With HSE, we obtain for CuTaO3 [C2/m] a calculated min. direct gap of 2.92 eV. When CuTaO3 (R-3c) is measured, the band gap is 2.23 eV (powder, diffuse reflectance). With HSE, we obtain for Ba3Y2O6 [I4/mmm] a calculated min. direct gap of 3.99 eV and a calculated Eg^SOC of 3.99 eV. With HSE06+D3, we obtain for TaI4 [C2/m] a calculated min. direct gap of 1.02 eV, a volumetric mass density of 6.80 g/cm3 and a ΔE vs. competing phases of -7 meV per atom. Calculations on ordered InTe₀.₅Se₀.₅ [R3m, No. 160] with HSE yield a calculated min. direct gap of 0.80 eV. With HSE, we obtain for Li₂CdSnS₄ [Pmn2₁, No. 31] a calculated min. direct gap of 3.06 eV. Measurements on it find a band gap of 3.26 eV (powder, diffuse reflectance). Calculations on RbSO2F [P21/m] with HSE yield a calculated min. direct gap of 5.72 eV. With r2SCANh, we obtain for tetragonal cesium azide a calculated min. direct gap of 5.41 eV, a calculated Eg^SOC of 5.41 eV, a volumetric mass density of 3.33 g/cm3 and a ΔE vs. competing phases of -16 meV per atom. Measurements on it find a density of 3.5 g/cm³ (approximate). Calculations on zinc tin nitride [P3m1, No. 156] with HSE yield a calculated min. direct gap of 1.98 eV. Calculations on AgCu2SbS4 [I-42m] with HSE yield a calculated min. direct gap of 0.71 eV. With r2SCAN+U, we obtain for Ag2Cu2O3 [I41/amd] a calculated min. direct gap of 1.28 eV and a calculated Eg^SOC of 1.24 eV. Experiment gives Ag2Cu2O3 (I41/amd) an optical gap of 2.2 eV (direct, RF sputtered film) and an optical gap of 2.2 eV (direct, RF magnetron sputtered film). Calculations on layered lithium chromium oxide [R-3m, No. 166] with r2SCAN+U yield a calculated min. direct gap of 3.47 eV. With HSE, we obtain for Y₂ScN₃ [P-3m1, No. 164] a calculated min. direct gap of 1.63 eV, a volumetric mass density of 5.45 g/cm3 and a ΔE vs. competing phases of 52 meV per atom. Calculations on chalcopyrite silver aluminum telluride with HSE yield a calculated min. direct gap of 2.12 eV. In the lab, AgAlTe2 (I-42d) shows a band gap of 2.27 eV (chalcopyrite, direct). Calculations on AgCuNiSnO4 [P2/m] with r²SCAN yield a calculated min. direct gap of 0.52 eV. With HSE, we obtain for Cu₂MgSnTe₄ [I-42m, No. 121] a calculated min. direct gap of 0.99 eV, a calculated Eg^SOC of 0.76 eV, a volumetric mass density of 5.36 g/cm3 and a ΔE vs. competing phases of 1 meV per atom. Calculations on beryllium iodide [Ibam, No. 72] with HSE06+D3 yield a calculated min. direct gap of 4.76 eV, a volumetric mass density of 4.55 g/cm3 and a ΔE vs. competing phases of 16 meV per atom. Experimentally, BeI2 (Ibam) has a density of 4.325 g/cm³ (orthorhombic, 298 K). Calculations on ordered Cd₀.₈Zn₀.₂Se [R3m, No. 160] with HSE yield a calculated min. direct gap of 1.57 eV. With r2SCAN+U, we obtain for CuMg2V2O8 [P-1] a calculated min. direct gap of 2.32 eV. Calculations on RbInTe₂ [I4/mcm, No. 140] with HSE yield a calculated min. direct gap of 2.19 eV. Calculations on LiGaTeS [I2₁2₁2₁, No. 24] with HSE yield a calculated min. direct gap of 3.04 eV. Calculations on Ti₃O₃N₂ [Cmcm, No. 63] with HSE yield a calculated min. direct gap of 2.90 eV, a volumetric mass density of 4.03 g/cm3 and a ΔE vs. competing phases of 13 meV per atom. Calculations on YInN₂ [Pmma, No. 51] with HSE yield a calculated min. direct gap of 1.46 eV and a calculated Eg^SOC of 1.35 eV. Calculations on NaTaN₂ [R-3m, No. 166] with HSE yield a calculated min. direct gap of 2.92 eV. Calculations on lanthanum copper oxyselenide [P4/nmm, No. 129] with r²SCAN yield a calculated min. direct gap of 1.84 eV. As measured, it has a band gap of 2.82 eV.